Crystal	Space group	System	measured	Theory	Remark	Result
Al3Co4Ge	Pmmm	-	-	GGA-PBEsol	-	formation energy -0.51 eV per atom
PbSrO3	C2/m	-	-	GGA-PBEsol	-	reciprocal of the direction-averaged inverse hole effective mass 1.870 m₀; Hill-averaged shear modulus GH 20.84 GPa; Young's modulus E in the Hill approximation 58.08 GPa; maximum zone-centre phonon frequency ω_max of the modelled cell 585.5 cm^-1; Poisson's ratio (Voigt–Reuss–Hill average) 0.393; polycrystalline longitudinal sound velocity 4.124 km s⁻¹
Cs2GeCl2Br2	I4/mmm	-	-	GGA-PBEsol	-	electron effective mass m* 0.25 m₀
ZnAgAu2	P4/mmm	-	-	GGA-PBEsol	without LO-TO splitting	highest Γ-point phonon frequency 179 cm^-1
CuAgZnSiSTe3	P1	+0.8% biaxial strain in the (001) plane	-	GGA-PBEsol	-	atomic volume 25.2 A^3/atom
PdBa3O4	I4/mmm	-	-	PET-MAD-S 1.6 (machine-learned potential)	-	wavenumber of the lowest-lying optical phonon at the Brillouin zone centre (negative if imaginary) -56.68 cm^-1
Mg3Sn3S4Se2	P3m1	-	-	HSE06 hybrid DFT	-	calculated bandgap energy 0.00 eV
Pt3Sb	P63/mmc	-	-	HSE06 hybrid DFT	doubtful: it includes the strain energy of another functional's geometry	formation energy -0.24 eV per atom
CGe13	I-4m2	-	-	PET-OMat-S (machine-learned potential)	-	Hill-averaged shear modulus GH 44.18 GPa; Young's modulus E in the Hill approximation 107.1 GPa; second-order elastic constant C11 126.8 GPa; second-order elastic constant C12 21.81 GPa; second-order elastic constant C13 38.87 GPa; second-order elastic constant C33 106.0 GPa
Ga2InN3	I-4m2	uniaxial ε_[001] = +3%, ε⊥ = 0	-	DD-RSH-CAM	doubtful: the k-mesh, or the interpolation on it, may be too coarse	calculated smallest valence-to-conduction band gap at the same k-point 1.392 eV
Co4YMg	F-43m	-	-	GGA-PBEsol	-	calculated density 7.013 g cm⁻³; ⟨dNN⟩ 2.576 angstrom; a-axis length 6.914 angstrom; mean bond length between the Co site and its 6 nearest neighbours 2.444 angstrom
SbSeCl	C2/m	-	-	r2SCAN+D3(BJ)	-	calculated bandgap energy 1.08 eV
ZnIn4N4S	R3m	+2% biaxial strain in the (0001) plane	-	r2SCAN meta-GGA	-	atomic volume 16.7 A^3/atom
MgBa2SeO6	Fm-3m	-	-	MN15	-	calculated bandgap energy 5.42 eV
La2PdCu	P4/mmm	-	-	HSE06 hybrid DFT	-	B0 60 GPa
SnSi2	I-4m2	-	-	PET-OMAD-S (machine-learned potential)	-	Hill-averaged shear modulus GH 33.66 GPa; Young's modulus E in the Hill approximation 86.36 GPa; second-order elastic constant C11 118.6 GPa; second-order elastic constant C12 31.45 GPa; second-order elastic constant C13 49.54 GPa; second-order elastic constant C33 98.01 GPa
SnCaKRbO4	P2/m	under biaxial strain of +3% in the (001) plane	-	r2SCAN meta-GGA	doubtful: two programs disagree under PBEsol	strain-induced change in total energy 16.82 meV atom⁻¹
antifluorite Mg2Ge	Fm-3m	-	-	PET-MAD-S 1.6 (machine-learned potential)	without LO-TO splitting	highest Γ-point phonon frequency 266 cm^-1
In2Ag2SeSTe2	P1	-	-	GGA-PBEsol	-	wavenumber of the lowest-lying optical phonon at the Brillouin zone centre (negative if imaginary) 28.50 cm^-1
Lu3Ba	P4/mmm	-	-	PET-MAD-S 1.6 (machine-learned potential)	-	formation energy 0.19 eV per atom
Al5Cu4Ru	P4/mmm	-	-	GGA-PBEsol	-	second-order elastic constant C33 221.2 GPa; second-order elastic constant C44 106.5 GPa; Poisson's ratio (Voigt–Reuss–Hill average) 0.294; polycrystalline longitudinal sound velocity 6.159 km s⁻¹; transverse elastic wave velocity in the polycrystal 3.325 km s⁻¹; elastic-constant Debye temperature TD 470.2 K
Cu2B2STe2Se	C2	-	-	GGA-PBEsol	-	polycrystalline longitudinal sound velocity 5.008 km s⁻¹; transverse elastic wave velocity in the polycrystal 2.739 km s⁻¹; elastic-constant Debye temperature TD 347.5 K
CdBaOSe	P63mc	-	-	GGA-PBEsol	-	Hill-averaged shear modulus GH 20.77 GPa; Young's modulus E in the Hill approximation 54.86 GPa; second-order elastic constant C11 89.10 GPa; second-order elastic constant C12 48.40 GPa; second-order elastic constant C13 35.38 GPa
ScCu2Sn3	P6/mmm	-	-	HSE06 hybrid DFT	without LO-TO splitting	highest Γ-point phonon frequency 203 cm^-1
Ta3InB	Pm-3m	-	-	HSE06 hybrid DFT	-	formation energy -0.03 eV per atom
Hf2BSe MAX phase	-	-	-	HSE12s+SOC	-	calculated bandgap energy 0.00 eV
Na2HPS4	P1	-	-	DFT-LDA	-	calculated bandgap energy 2.29 eV
NbBiO4	P2/c	in the InNbO4 lattice	unstrained NbBiO4 (Pnna): highest zone-centre phonon 894 cm⁻¹ (powder, Raman scattering at room temperature)	HSE12s+SOC	without LO-TO splitting	highest Γ-point phonon frequency 847 cm^-1
Pt3GeSi2	Cm	-	-	optB86b-vdW	doubtful: it includes the strain energy of another functional's geometry	formation energy -0.35 eV per atom
Sr6AgN	C2/m	-	-	DFT-LDA	-	wavenumber of the lowest-lying optical phonon at the Brillouin zone centre (negative if imaginary) 45.88 cm^-1
CuRhW2	I4/mmm	-	-	SOGGA	-	atomic volume 14.0 A^3/atom
Cu2IrTa	I4/mmm	-	-	r2SCAN meta-GGA	-	phonon contribution to the basal-plane electrical resistivity at 300 K 24.32 μΩ cm; c-axis ρe-ph at 300 K 62.52 μΩ cm; electron-phonon coupling constant λ 0.806; electron MFP at 300 K 5.133 nm